formula  space group  case  functional  result  expt.
Ni₂ZrSn  Fm-3m, no. 225  -  DFT (r2SCAN)  elastic shear modulus 54 GPa; tensile modulus 146 GPa  -
SrMgSi  Pnma, no. 62  -  LAK  theoretical density 3.06 g/cm^3; decomposition energy ΔEd (compound minus competing phases) 20 meV per atom  -
LiCuVF₇  C2, no. 5  element: Li  r²SCAN+U  energy relative to competing phases after complete removal of lithium 107 meV per atom  -
Mn₂NiZnAs₂  C2, no. 5  -  DFT (r2SCAN)  magnetic moment per atom 0.00 μ_B/atom  -
HfNi  Pnma, no. 62  -  DFT (r2SCAN)  average volume per atom 16.0 Å³ per atom  -
LaCdSbO  P4/nmm, no. 129  -  DFT (r2SCAN)  formation enthalpy -1.92 eV atom⁻¹  -
ZnAu2RhO4  P2/m  compare: mixture  DFT (LDA)  V_LDA 11.88 Å³ per atom; formation energy in the local density approximation -0.906 eV atom⁻¹  -
LiFeSi₂O₆  P2₁, no. 4  -  r²SCAN+U  average volume per atom 26.3 Å³ per atom  LiFeSi2O6 (C2/c): volume = 10.42 Å³/atom (298 K, diffraction)
TiVB₄  I-4m2, no. 119  -  DFT (r2SCAN)  computed energy band gap 0.00 eV  -
MgAgGe  F-43m, no. 216  spin polarisation off  DFT (PBE)  computed energy band gap 0.00 eV  -
Rh8IrAg3Zn12  I4/mmm  -  DFT (r2SCAN)  theoretical density 10.73 g/cm^3; decomposition energy ΔEd (compound minus competing phases) 3 meV per atom; atomisation energy per atom 3.58 eV atom⁻¹; DOS at the Fermi level 0.20 per eV per atom  -
YPd2Sb  Fm-3m  (111) surface  DFT (r2SCAN)  surface energy γ 1.04 J m-2  -